First-principles data

Be12Pt (space group I4/mmm), +0.75% uniaxial deformation along [001] / CHGNet 0.3.0 (machine-learned potential) / wavenumber of the lowest-lying optical phonon at the Brillouin zone centre (negative if imaginary): 44.00 cm^-1
HfTiGe2 (space group Pmn21) / PBE (remark: doubtful) / N(E) within ~0.2 eV of EF: 0.271 states/eV per atom
WZ AlAs, keeping the GaAs lattice / HSEsol / calculated band-gap energy: 2.37 eV; vs observed: unstrained AlAs (F-43m): band gap = 2.16 eV (approximate)
FeS, nanosheet, -1.5% in-plane uniaxial strain perpendicular to the shortest lattice vector / LDA / N(E) within ~0.2 eV of EF: 0.487 states/eV per atom / strain energy Es: 0.793 meV per atom / uniaxial stress (tension positive): -0.602 N/m
TiNbCN (space group P4/mmm), keeping the HfNbCN lattice / r2SCAN / wavenumber of the lowest-lying optical phonon at the Brillouin zone centre (negative if imaginary): 183.9 cm^-1
SnGeO2 (space group P4/nmm), +3% strain along [110], no Poisson relaxation / PBE0@PBE / calculated band-gap energy: 2.39 eV
ZnSiSe3 (space group Cm), at p = 1 GPa / HSE06@PBE / calculated smallest valence-to-conduction band gap at the same k-point: 1.201 eV
HfSeTe, sheet / PBEsol / N(E) within ~0.2 eV of EF: 0.243 states/eV per atom
rutile TiO2 (space group P42/mnm) / PBEsol / formation enthalpy: -3.14 eV/atom; vs observed: formation enthalpy = -944 kJ/mol (rutile, 298 K)
Hg2SeTe (space group P4/mmm) / PBE / N(E) within ~0.2 eV of EF: 0.537 states/eV per atom / ⟨vF⟩: 6.897 10⁵ m/s
BaAuInAs2 (space group P3m1) / optB88-vdW / cell volume per atom: 29.0 Å³/atom
ScInAl2N4 (space group I-4) / PBE / electron effective mass m*: 0.30 m_e
Hf2SiN4 (space group I-42d) / PBEsol / calculated density: 8.652 g/cm^3 / nearest-neighbor distance averaged over all atoms: 1.837 Å / cell length a: 7.195 Å / lattice constant c: 6.542 Å / avg. NN distance at the Hf site (4 neighbors): 2.106 Å
Ba2SrIrO6 (space group Fm-3m) / PBE (remark: not the ground state) / total magnetic moment per atom: 0.29 μB/atom
Y3Si6N11 (space group P4bm), +2% strain along [001], no Poisson relaxation / mBJ / directional harmonic mean hole mass ⟨1/mh*⟩⁻¹: 1.711 m_e
ReO3 (space group P6322), +1.5% biaxial strain in the (0001) plane / PBEsol / cell volume per atom: 11.5 Å³/atom; vs observed: unstrained ReO3 (Pm-3m): volume = 13.02 Å³/atom (diffraction)
GeSi3O8 (space group P2/m) / GW (G0W0 from PBE) / calculated band-gap energy: 6.10 eV
Ag5CuSn2 (space group P21/m), +2.4% uniaxial deformation along [001] / PET-OMat-S (machine-learned potential) / cell volume per atom: 18.8 Å³/atom
3R-MoSSe, biaxial ε∥ = +1%, (0001) plane / PBE / calculated smallest valence-to-conduction band gap at the same k-point: 1.522 eV
GaBP2 (space group P3m1), biaxial ε∥ = -0.8%, (0001) plane / PBE+D3(BJ) / wavenumber of the lowest-lying optical phonon at the Brillouin zone centre (negative if imaginary): 109.5 cm^-1
SnGeO4 (space group Pmn21) / PBE / calculated smallest valence-to-conduction band gap at the same k-point: 1.055 eV
TaW2Mo2C5 (space group P3m1) / r2SCAN / N(E) within ~0.4 eV of EF: 0.276 states/eV per atom
TaNbN2 (space group P-6), +1% uniaxial deformation along [0001] / PET-OMAD-S (machine-learned potential) / strain energy Es: 1.765 meV per atom / stress along the uniaxial loading direction (positive for tension): 5.062 GPa
CaNi2P2 (space group I4/mmm), on the lattice of LaNi2P2 / PET-MAD-S 1.6 (machine-learned potential) (remark: doubtful: it relaxed to a cell whose proportions differ from the given one's by over 8%; without LO-TO splitting) / maximum zone-center phonon frequency (no LO-TO splitting): 304 cm^-1